Calculations on ordered ZnS0.5Se0.5 (#115) with DFT-LDA (remark: doubtful: it includes the strain energy of another functional's geometry) yield an energy relative to the P3m1 structure of -4.16 meV/atom.

With DFT-LDA, we obtain for indium(I) oxide (In2O) (#224) a density of states within about 0.2 eV of the Fermi level of 0.594 states/eV per atom.

Calculations on In2AlPAs2 (Imm2) (+1.5% shear strain between [010] and [001]) with DFT (PBEsol) yield a mean electron mass of 0.05 electron masses.

With DFT-LDA, we obtain for ordered Sn0.5Ge0.5O2 (#31) (under uniaxial strain of +4.5% in the [100] direction) a hole mass (harmonic mean over directions) of 1.441 m_e.

Calculations on InAl2GaO6 (R3) with DFT (PBE) yield a mean electron mass of 0.30 electron masses.

Calculations on Ga6Al2P7As (#156) (+0.75% isotropic strain within the (0001) plane) with DFT (PBEsol) yield a volume of 20.7 Å³ per atom.

With MACE-MPA-0 (machine-learned potential), we obtain for Ag3CuI4 (P-43m) (+2.4% biaxial strain in the (110) plane, other dimensions held) an energy relative to the unstrained cell of 7.401 meV/atom and a mean in-plane stress, positive in tension of 1.359 GPa.

With PBE+D3(BJ), we obtain for Ga8Te2Se5S (#156) (under uniaxial strain of -1% in the [11-20] direction) a mean transverse strain of 0.225 %.

Calculations on tungsten mononitride (WN) (#186) with PET-OMat-S (machine-learned potential) yield a volume of 10.2 Å³ per atom. In experiments on WN (P-6m2), the volume is 10.23 Å³/atom (diffraction).

With DFT (PBEsol), we obtain for sodium monophosphide (NaP) (#123) a density of states within about 0.2 eV of the Fermi level of 0.263 states/eV per atom.

With DFT (PBEsol), we obtain for a sheet of ordered Sn0.5Ge0.5Se2 (ε_biax = -1.2% in plane) an energy relative to the unstrained cell of 3.560 meV/atom and a mean in-plane stress, positive in tension of -1.168 N/m.

With DFT-LDA, we obtain for CuAu-ordered In0.5Ga0.5Sb a density of 5.790 g/cm³, a mean distance to the nearest neighbour of 2.682 Å, a lattice constant a of 4.423 Å, a lattice constant c of 6.276 Å and a mean distance from the Sb site to its 4 nearest neighbours of 2.713 Å.

Calculations on GeSi2O6 (C222) with DFT (PBEsol) yield a mean electron mass of 0.65 electron masses.

Calculations on HfSi3C2Ge2 (#156) with r²SCAN+rVV10 yield a volume of 14.9 Å³ per atom.

Calculations on CoPd6Si (P4/mmm) with SevenNet-0 (machine-learned potential) yield an energy of formation of -0.17 eV per atom.

Calculations on Mn2PdZn (#123) with SevenNet-0 (machine-learned potential) yield a volume of 14.9 Å³ per atom.

Calculations on a sheet of GeS (on the lattice of GeSe) with WC yield a mean electron mass of 0.31 electron masses.

With AM05, we obtain for ordered Ge1.5Si1.5N4 (#174) (-1.5% isotropic strain within the (0001) plane) a computed band gap of 3.33 eV.

Calculations on CuAu-I ordered InGaAs2 (P-4m2) with PET-OMat-S (machine-learned potential) yield a shear modulus (Hill average) of 28.92 GPa, a Young's modulus (Hill average) of 73.15 GPa, an elastic constant C11 of 96.83 GPa, an elastic constant C12 of 20.14 GPa, an elastic constant C13 of 38.07 GPa and an elastic constant C33 of 79.62 GPa.

With DFT (PBEsol), we obtain for barium zirconium selenide (BaZrSe3) (#194) a volume of 27.1 Å³ per atom.

Calculations on HfSnSSe3 (#156) (under 1.5 GPa) with PET-OMat-S+D3(BJ) (machine-learned potential) yield a lowest optical phonon at the zone centre (negative if imaginary) of 30.94 cm⁻¹.

With PBE+D3(BJ), we obtain for CuC2N2Se2 (#2) an energy of formation of 0.40 eV per atom.

Calculations on Hf2ZrTiSi4 (Pm) (+1.5% biaxial strain in the (001) plane) with r2SCAN meta-GGA yield a longest distance from Ti to its first shell of neighbours of 2.825 Å and a strain normal to the (001) plane of -1.183 %.

With DFT-LDA, we obtain for Al8C3Sn3 (#12) (under 7.5 GPa) a density of states within about 0.4 eV of the Fermi level of 0.255 states/eV per atom.